Calculated properties

compound & space group & experiment & method & mean atomic volume [Å³/atom] \\
\hline
NbMo$_{31}$O$_{48}$ & R3 & - & r2SCAN+U & 12.0 \\
Nb36Ga17C18P & P-6m2 & - & r2SCAN meta-GGA & 14.4 \\
BaAl$_{2}$O(BO$_{3}$)$_{2}$ & R32 & - & r2SCAN+rVV10 & 14.8 \\
Ba$_{6}$Ru$_{3}$O$_{12}$Cl$_{2}$ & P$\bar{3}$m1 & volume 18.99 Å³/atom (diffraction) & r2SCAN meta-GGA & 19.3 \\